First-principles data

chalcopyrite-type zinc germanium phosphide
functional: DFT-PBEsol
bulk modulus K: 83 GPa
observed: bulk modulus 79 GPa (energy-dispersive x-ray diffraction in a diamond anvil cell)

rhombohedral La2SeF2Cl2 [R-3m, No. 166]
functional: PET-MAD-S 1.6+D3(BJ) (machine-learned potential)
bulk modulus K: 49 GPa